DFT (r2SCAN) run on Ti2Ni9Ga (P4/mmm) finished: d ln M/d ln V = 2.06, incompressibility K = 211 GPa
DFT (r2SCAN) run on Mn2PdPt9 (P4/mmm, no. 123) finished: d ln M/d ln V = 0.43, incompressibility K = 233 GPa
DFT (r2SCAN) run on Sc2TiCo2 (Immm, no. 71) finished: d ln M/d ln V = 12.2, incompressibility K = 112 GPa
DFT (r2SCAN) run on KOs2O6 (P-1, no. 2) finished: d ln M/d ln V = -0.07, incompressibility K = 89.6 GPa; vs expt.: KOs2O6 (Fd-3m): bulk modulus = 154 GPa (295 K, synchrotron powder XRD in a diamond anvil cell to 32.5 GPa)
DFT (r2SCAN) run on CrMnFeGa (F-43m, no. 216) finished: d ln M/d ln V = 0.92, incompressibility K = 132 GPa
DFT (r2SCAN) run on CrSnSeF2 (P4/mmm, no. 123) finished: d ln M/d ln V = 0.02, incompressibility K = 54.5 GPa
r2SCAN+U run on SrCaFeO4 (I4mm, no. 107) finished: d ln M/d ln V = 0.22, incompressibility K = 134 GPa
DFT (r2SCAN) run on MnCo3 (I4/mmm) finished: d ln M/d ln V = 0.38, incompressibility K = 186 GPa
DFT (r2SCAN) run on Cu2MgGaS4 (I-42m, no. 121) finished: d ln M/d ln V = 5.71, incompressibility K = 76.8 GPa
DFT (r2SCAN) run on Mg2Mn3ScS8 (C2/m, no. 12) finished: d ln M/d ln V = 0.37, incompressibility K = 73.1 GPa
DFT (r2SCAN) run on Mn2Al13 (P-1, no. 2) finished: d ln M/d ln V = 3.12, incompressibility K = 85.0 GPa
DFT (r2SCAN) run on EuPd2 (Fd-3m, no. 227) finished: d ln M/d ln V = -0.01, incompressibility K = 103 GPa
r2SCAN+U run on δ-Ce11O20 finished: d ln M/d ln V = 0.16, incompressibility K = 162 GPa
r2SCAN+U run on SrMn2(P2O7)2 (P-1, no. 2) finished: d ln M/d ln V = 0.07, incompressibility K = 67.7 GPa
DFT (r2SCAN) run on NbV4Ga (Cmmm) finished: d ln M/d ln V = 6.30, incompressibility K = 119 GPa
DFT (r2SCAN) run on La3PtSi3 (Imm2) finished: d ln M/d ln V = 1.38, incompressibility K = 75.2 GPa
r2SCAN+U run on Sr2Fe2O5 (Pbcm) finished: d ln M/d ln V = 0.08, incompressibility K = 128 GPa
DFT (r2SCAN) run on MgFeRh4Ga2 (P4/mmm, no. 123) finished: d ln M/d ln V = 0.31, incompressibility K = 195 GPa
DFT (r2SCAN) run on Mg2MnTaN4 (P2/m, no. 10) finished: d ln M/d ln V = 0.83, incompressibility K = 184 GPa
DFT (r2SCAN) run on Y4Fe3Al16 (P4/mmm, no. 123) finished: d ln M/d ln V = 1.76, incompressibility K = 87.9 GPa
DFT (r2SCAN) run on Ba3Sr3Ca (P63/m, no. 176) finished: d ln M/d ln V = -0.18, incompressibility K = 10.9 GPa
DFT (r2SCAN) run on Hf2Co5GaB2 (P4/mbm, no. 127) finished: d ln M/d ln V = 9.97, incompressibility K = 213 GPa
DFT (r2SCAN) run on SrLa3V4O16 (P-4m2, no. 115) finished: d ln M/d ln V = 0.46, incompressibility K = 99.0 GPa
DFT (r2SCAN) run on Fe5Al4Si (P4/mmm) finished: d ln M/d ln V = 2.56, incompressibility K = 142 GPa